Boltzmann equation in r2SCAN+rVV10 gives RhSiSe (P21/c) (temperature: 300, grain: 20) a r2SCAN BTE lattice thermal conductivity at room temperature, averaged over x, y and z of 23.99 W m-1 K-1, a smallest principal value of the lattice thermal conductivity tensor at room temperature from the Boltzmann transport equation with r²SCAN of 21.09 W m-1 K-1, a lattice thermal conductivity anisotropy ratio κ_max/κ_min at room temperature (BTE, r2SCAN) of 1.33, a mean relative phonon linewidth at room temperature (BTE, r2SCAN) of 0.36 %, a Wigner coherence term as a fraction of the total lattice thermal conductivity at room temperature (r2SCAN, Boltzmann transport) of 0.47 % and an orientationally averaged lattice contribution to the thermal conductivity for a crystallite size of 20 nm at room temperature (vdW-corrected r2SCAN) of 5.38 W m-1 K-1.
Boltzmann equation in r2SCAN+rVV10 predicts that SbAsTe3 (C2/m) (temperature: 300) has a r2SCAN BTE lattice thermal conductivity at room temperature, averaged over x, y and z of 1.16 W m-1 K-1, a smallest principal value of the lattice thermal conductivity tensor at room temperature from the Boltzmann transport equation with r²SCAN of 0.63 W m-1 K-1, a lattice thermal conductivity anisotropy ratio κ_max/κ_min at room temperature (BTE, r2SCAN) of 2.87, a mean relative phonon linewidth at room temperature (BTE, r2SCAN) of 3.54 % and a Wigner coherence term as a fraction of the total lattice thermal conductivity at room temperature (r2SCAN, Boltzmann transport) of 12.08 %.
Boltzmann equation in r2SCAN+rVV10 gives Se2S (C2) (temperature: 300) (remark: relaxed again to a volume 9% smaller than its try's) a r2SCAN BTE lattice thermal conductivity at room temperature, averaged over x, y and z of 1.82 W m-1 K-1, a smallest principal value of the lattice thermal conductivity tensor at room temperature from the Boltzmann transport equation with r²SCAN of 0.68 W m-1 K-1, a lattice thermal conductivity anisotropy ratio κ_max/κ_min at room temperature (BTE, r2SCAN) of 5.70, a mean relative phonon linewidth at room temperature (BTE, r2SCAN) of 2.93 % and a Wigner coherence term as a fraction of the total lattice thermal conductivity at room temperature (r2SCAN, Boltzmann transport) of 2.64 %.
Boltzmann equation in r2SCAN+rVV10 predicts that WMoTe4 (P-6m2) (temperature: 300) (remark: relaxed again to a c axis 7% shorter than its try's) has a r2SCAN BTE lattice thermal conductivity at room temperature, averaged over x, y and z of 17.58 W m-1 K-1, a smallest principal value of the lattice thermal conductivity tensor at room temperature from the Boltzmann transport equation with r²SCAN of 1.70 W m-1 K-1, a lattice thermal conductivity anisotropy ratio κ_max/κ_min at room temperature (BTE, r2SCAN) of 15.01, a mean relative phonon linewidth at room temperature (BTE, r2SCAN) of 0.40 % and a Wigner coherence term as a fraction of the total lattice thermal conductivity at room temperature (r2SCAN, Boltzmann transport) of 0.00 %.
Boltzmann equation in r2SCAN gives BeAl2GeN4 (Pmn21) (temperature: 300) a r2SCAN BTE lattice thermal conductivity at room temperature, averaged over x, y and z of 77.32 W m-1 K-1, a smallest principal value of the lattice thermal conductivity tensor at room temperature calculated with the r²SCAN functional of 74.9 W m-1 K-1, a lattice thermal conductivity anisotropy ratio κ_max/κ_min at room temperature (BTE, r2SCAN) of 1.05, a mean relative phonon linewidth at room temperature (BTE, r2SCAN) of 0.27 % and a Wigner coherence term as a fraction of the total lattice thermal conductivity at room temperature (r2SCAN, Boltzmann transport) of 0.24 %.
Boltzmann equation in r2SCAN gives calcite-type scandium orthoborate (R-3c) (temperature: 300) a r2SCAN BTE lattice thermal conductivity at room temperature, averaged over x, y and z of 17.94 W m-1 K-1, a smallest principal value of the lattice thermal conductivity tensor at room temperature calculated with the r²SCAN functional of 17.2 W m-1 K-1, a lattice thermal conductivity anisotropy ratio κ_max/κ_min at room temperature (BTE, r2SCAN) of 1.07, a mean relative phonon linewidth at room temperature (BTE, r2SCAN) of 1.09 % and a Wigner coherence term as a fraction of the total lattice thermal conductivity at room temperature (r2SCAN, Boltzmann transport) of 2.30 %. Experimentally, ScBO3 (R-3c) has a thermal conductivity of 23 W/(m K) (along c, 300 K, absolute steady-state longitudinal heat flow).
Boltzmann equation in r2SCAN+rVV10 gives Cs2CdTe2 (Ibam) (temperature: 300) a r2SCAN BTE lattice thermal conductivity at room temperature, averaged over x, y and z of 0.63 W m-1 K-1, a smallest principal value of the lattice thermal conductivity tensor at room temperature from the Boltzmann transport equation with r²SCAN of 0.41 W m-1 K-1, a lattice thermal conductivity anisotropy ratio κ_max/κ_min at room temperature (BTE, r2SCAN) of 2.35, a mean phonon Γ/ω (r2SCAN+vdW, 300 K) of 3.6 % and a coherence fraction κC/(κP + κC) at room temperature in vdW-corrected r2SCAN of 13 %.
Boltzmann equation in r2SCAN gives AgGaSnSiP4 (Pc) (temperature: 300, grain: 50) a r2SCAN BTE lattice thermal conductivity at room temperature, averaged over x, y and z of 12.39 W m-1 K-1, a smallest principal value of the lattice thermal conductivity tensor at room temperature from the Boltzmann transport equation with r²SCAN of 11.79 W m-1 K-1, a lattice thermal conductivity anisotropy ratio κ_max/κ_min at room temperature (BTE, r2SCAN) of 1.11, a mean relative phonon linewidth at room temperature (BTE, r2SCAN) of 0.92 %, a Wigner coherence term as a fraction of the total lattice thermal conductivity at room temperature (r2SCAN, Boltzmann transport) of 0.61 % and a direction-averaged κL (r2SCAN, 300 K, 50 nm grains) of 2.4 W m-1 K-1.
Boltzmann equation in r2SCAN+rVV10 predicts that Sn2TeSe (P21/m) (temperature: 300) has a r2SCAN BTE lattice thermal conductivity at room temperature, averaged over x, y and z of 1.16 W m-1 K-1, a smallest principal value of the lattice thermal conductivity tensor at room temperature from the Boltzmann transport equation with r²SCAN of 0.52 W m-1 K-1, a lattice thermal conductivity anisotropy ratio κ_max/κ_min at room temperature (BTE, r2SCAN) of 3.77, a mean relative phonon linewidth at room temperature (BTE, r2SCAN) of 2.20 % and a Wigner coherence term as a fraction of the total lattice thermal conductivity at room temperature (r2SCAN, Boltzmann transport) of 7.70 %.
Boltzmann equation in r2SCAN+rVV10 gives 2H-aluminum monophosphide (temperature: 300, grain: 20) a r2SCAN BTE lattice thermal conductivity at room temperature, averaged over x, y and z of 94.54 W m-1 K-1, a smallest principal value of the lattice thermal conductivity tensor at room temperature from the Boltzmann transport equation with r²SCAN of 89.97 W m-1 K-1, a lattice thermal conductivity anisotropy ratio κ_max/κ_min at room temperature (BTE, r2SCAN) of 1.08, a mean relative phonon linewidth at room temperature (BTE, r2SCAN) of 0.30 %, a Wigner coherence term as a fraction of the total lattice thermal conductivity at room temperature (r2SCAN, Boltzmann transport) of 0.00 % and an orientationally averaged lattice contribution to the thermal conductivity for a crystallite size of 20 nm at room temperature (vdW-corrected r2SCAN) of 12.9 W m-1 K-1. Experiment gives AlP (cubic, F-43m) a thermal conductivity of 92 W/(m K).
Boltzmann equation in r2SCAN gives Zn2GeSe4 (I-42m) (temperature: 300) a r2SCAN BTE lattice thermal conductivity at room temperature, averaged over x, y and z of 6.95 W m-1 K-1, a smallest principal value of the lattice thermal conductivity tensor at room temperature from the Boltzmann transport equation with r²SCAN of 5.64 W m-1 K-1, a lattice thermal conductivity anisotropy ratio κ_max/κ_min at room temperature (BTE, r2SCAN) of 1.70, a mean relative phonon linewidth at room temperature (BTE, r2SCAN) of 1.00 % and a Wigner coherence term as a fraction of the total lattice thermal conductivity at room temperature (r2SCAN, Boltzmann transport) of 1.00 %.
Boltzmann equation in r2SCAN+rVV10 predicts that thallium indium selenide (R-3m) (temperature: 300) has a r2SCAN BTE lattice thermal conductivity at room temperature, averaged over x, y and z of 1.05 W m-1 K-1, a smallest principal value of the lattice thermal conductivity tensor at room temperature from the Boltzmann transport equation with r²SCAN of 0.82 W m-1 K-1, a lattice thermal conductivity anisotropy ratio κ_max/κ_min at room temperature (BTE, r2SCAN) of 1.42, a mean relative phonon linewidth at room temperature (BTE, r2SCAN) of 5.99 % and a Wigner coherence term as a fraction of the total lattice thermal conductivity at room temperature (r2SCAN, Boltzmann transport) of 15.29 %.